DFT results

PBE+D3(BJ) gives Cu2AsCl (space group P3m1) a density of states N(E) averaged over approximately E_F ± 0.2 eV of 0.267 states/eV per atom and a mean carrier speed at the Fermi energy of 6.057 10⁵ m/s. optB88-vdW predicts that Ba2Ag2PBi (space group P-6m2) (remark: doubtful) has a density of states N(E) averaged over approximately E_F ± 0.2 eV of 0.076 states/eV per atom. DFT (r2SCAN) predicts that spinel MgTi2O4 (under biaxial strain of -2.4% in the (001) plane) has a volume of 10.6 A^3/atom. PBE+U predicts that Ba3Fe2TiO8 (space group Ama2) has a volume of 14.7 A^3/atom. PBE+U predicts that intermetallic GdPdGa (space group Pbcm) has a lattice parameter along the a axis of 5.487 Å, a lattice constant b of 7.955 Å and a cell parameter along the c axis of 5.639 Å. DFT (PBEsol) predicts that lithium niobium bismuth oxide (Li2NbBiO6) (space group R3) (under biaxial strain of +2% in the (0001) plane) has an E(ε) − E(0) of 4.335 meV/atom and an average in-plane stress (tensile positive) of 3.183 GPa. DFT (PBEsol) predicts that Cd3ZnF8 (space group Cmmm) has a mass density of 5.343 g cm⁻³, an average nearest-neighbour interatomic distance of 2.115 Å, a lattice parameter along the a axis of 7.102 Å, a lattice constant b of 7.110 Å, a cell parameter along the c axis of 6.827 Å and a mean distance d_avg of the 6 nearest atoms from the Cd site of 2.235 Å. Experimentally, MgSiO3 (Pnma) has a volume of 8.13 Å³/atom (diffraction). rigid-ion Morse (force field) gives orthorhombic magnesium metasilicate perovskite a volume of 8.7 A^3/atom.